Computed values

* B3PAsSb [Cm]: PET-OMat-S (machine-learned potential) min. optical phonon freq. at Γ (imag. as negative) 148.8 cm-1
* ScGaGeSiO7 [P1], (001) biaxial strain, ε = -2%: r2SCAN static k value 11.4
* rhombohedral Ba2BiSbO6: PBEsol mean atomic volume 15.7 Å³/atom [experiment: volume 15.66 Å³/atom (diffraction)]
* Zn6Cu2CO [P4/mmm], lattice parameters set to Mn6Cu2CO values: PBE calculated band gap 0.00 eV
* GdZnTl [P63/mmc]: PBE+U magnetization M 2.49 μ_B/atom
* wurtzite GaAs [P63mc], -3% biaxial strain in the (0001) plane: MACE-MPA-0 (machine-learned potential) E(ε) − E(0) 20.89 meV/atom, mean in-plane stress σ_∥ (positive = tensile) -4.912 GPa
* Y3Mn3Ga [Cmcm]: PBE enthalpy of formation -0.04 eV atom⁻¹
* In2GaPSb2 [P3m1]: r²SCAN+D4 (remark: doubtful) VRH shear modulus G 26.53 GPa, modulus of elasticity (Hill average) 68.45 GPa, elastic tensor component C11 91.30 GPa, elastic tensor component C12 40.33 GPa, elastic tensor component C13 29.46 GPa, elastic tensor component C33 108.5 GPa
* MgZnO2 [P3m1]: PBE0@PBE calculated band gap 4.34 eV [experiment: Mg0.5Zn0.5O (alloy): band gap 4.5 eV (film)]
* CsI [Fm-3m], (001) biaxial strain, ε = -1.5%: LAK mean atomic volume 56.7 Å³/atom [experiment: unstrained CsI (Pm-3m): volume 47.62 Å³/atom (diffraction)]
* WMoO6 [P4mm], +1.5% biaxial strain parallel to (001), zero out-of-plane strain: PBE (remark: without LO-TO splitting) ω_max(Γ) 929 cm-1
* Fe3Ni2 [Fmmm], (001) biaxial strain, ε = +1%: PBEsol N(E) within ~0.2 eV of E_F 1.048 states/eV per atom, highest spin magnetic moment among all atomic sites 2.439 μB, E(ε) − E(0) 1.948 meV/atom, mean in-plane stress σ_∥ (positive = tensile) 2.940 GPa [experiment: unstrained Fe0.6Ni0.4 (alloy, Fm-3m): ordered moment 2.44 μB (polycrystal, for Fe, 298 K, disordered, neutron scattering)]